First-principles data

Crystal  Symmetry  System  Method  Result  experiment
Y2Sc2AlN5  R3m  +2% uniaxial strain along [1-100], other dimensions held  GW (G0W0@r²SCAN)  calculated smallest direct gap 1.809 eV  -
CdY4Se7  Cm, no. 8  constrained to the MgY4Se7 lattice  revPBE0  calculated smallest direct gap 2.604 eV  -
scheelite-type BaMoO4  I41/a  -1.5% biaxial strain in the (001) plane  hybrid DFT (HSE06)  calculated smallest direct gap 5.630 eV  unstrained BaMoO4 (scheelite, I41/a): optical gap 4.47 eV (powder, ball-milled 30 min at 850 rpm, crystallite size 27 nm, UV-Vis absorption)
RbNaZn2As2  P-3m1, no. 164  constrained to the RbNaZn2P2 lattice  GW (G0W0@HSE06)  calculated smallest direct gap 1.493 eV  -
InGaBP3  P63mc, no. 186  biaxially strained by -3% in the (0001) plane  hybrid DFT (HSE06)  calculated smallest direct gap 0.815 eV; energy relative to the unstrained cell 21.21 meV/atom; mean in-plane stress, positive in tension -6.264 GPa  -
ordered InP0.75Sb0.25  R3m, no. 160  -  r²SCAN50  calculated smallest direct gap 2.025 eV  -
TlHfS2Cl  P21/m, no. 11  uniaxial [010] strain of -1.5%  evGW@r²SCAN  calculated smallest direct gap 2.977 eV  -
PbZn2Te3  Imm2, no. 44  -  hybrid DFT (HSE06)  calculated smallest direct gap 2.256 eV  -
ZrSi2C3  Imm2, no. 44  biaxially strained by -2.4% in the (100) plane  B3LYP  calculated smallest direct gap 1.539 eV  -
ScGa2AlN4  P-4m2, no. 115  biaxially strained by -3% in the (110) plane  optB88-vdW  calculated smallest direct gap 2.552 eV  -
Ba4CaTe5  I4/mmm  +1.6% biaxial strain in the (110) plane  hybrid DFT (HSE06)  calculated smallest direct gap 2.305 eV; energy relative to the unstrained cell 5.010 meV/atom; mean in-plane stress, positive in tension 1.151 GPa  -
Pb3Zr2TiO9  P3m1, no. 156  -  MS2  calculated smallest direct gap 2.990 eV  -
Fr3CsBr4F4  Amm2, no. 38  -  hybrid DFT (HSE06)  calculated smallest direct gap 4.028 eV  -
CuPt-ordered In0.5Al0.5P  -  -3% biaxial strain parallel to (0001), zero out-of-plane strain  DFT (r2SCAN)  calculated smallest direct gap 2.271 eV  In0.5Al0.5P (zincblende random alloy, F-43m): smallest direct gap 2.6 eV (film, low-temperature optical absorption)
zinc-blende ZnS  F-43m, no. 216  +2.25% shear, axes [110] and [001]  hybrid DFT (HSE06)  calculated smallest direct gap 3.228 eV; energy relative to the unstrained cell 1.517 meV/atom; shear stress 1.081 GPa  unstrained ZnS (F-43m): band gap 3.7 eV (295 K, optical transmission)
MgGaAlSeS2Te  P1, no. 1  biaxially strained by -0.8% in the (001) plane  hybrid DFT (HSE06)  calculated smallest direct gap 3.017 eV; energy relative to the unstrained cell 0.479 meV/atom; mean in-plane stress, positive in tension -0.379 GPa  -
B2PAs  P-4m2, no. 115  under an applied pressure of 4 GPa  DD-RSH-CAM  calculated smallest direct gap 1.973 eV  -
Ca3Nb2O8  C2/m  -  hybrid DFT (HSE06)  calculated smallest direct gap 5.954 eV  -
TiPtSi  F-43m, no. 216  biaxially strained by +1% in the (001) plane  DD-RSH-CAM  calculated smallest direct gap 2.432 eV  -
Mg3ZnO4  C2/m  -1.5% biaxial strain in the (100) plane  hybrid DFT (HSE06)  calculated smallest direct gap 5.769 eV  -
SnTiS2Se2  P3m1  at 2 GPa  TPSSh  calculated smallest direct gap 0.723 eV  -
Y2SnTe4  C2/m, no. 12  -  DD-RSH-CAM  calculated smallest direct gap 1.524 eV  -
PbTi2O5  C2, no. 5  -  Hartree-Fock  calculated smallest direct gap 11.29 eV  -
CaPbSSe  R3m, no. 160  -  hybrid DFT (HSE06)  calculated smallest direct gap 2.196 eV  -
elpasolite cesium silver bismuth chloride  -  biaxially strained by -1.6% in the (001) plane  PBE0  calculated smallest direct gap 4.464 eV  -
InPS4  I-4  +0.5% uniaxial strain along [001]  TM  calculated smallest direct gap 2.696 eV  unstrained InPS4 (I-4): band gap 3.44 eV
Cs3AuCl2  I4/mmm, no. 139  -  revTPSS  calculated smallest direct gap 2.855 eV  -
ordered Mg0.5Cd0.5Se  R3m, no. 160  uniaxial [0001] strain of -3.6%  PBEsol+SOC  calculated smallest direct gap 1.092 eV  -
CuPt-type GaAs0.5Sb0.5  -  biaxially strained by -1.5% in the (0001) plane  TASK  calculated smallest direct gap 0.175 eV  unstrained GaAs0.5Sb0.5 (alloy, F-43m): band gap 0.81 eV
zinc-blende aluminum phosphide  F-43m, no. 216  -  DFT-PBEsol  calculated smallest direct gap 3.152 eV  smallest direct gap 3.62 eV (zincblende, 298 K)
NaAgO2  C2/m, no. 12  -  MS-PBEl  calculated smallest direct gap 1.502 eV  -
Cs3KRb2Au3Br3  Cm, no. 8  constrained to the Cs3KRb2Au3Cl3 lattice  CAM-B3LYP  calculated smallest direct gap 5.884 eV  -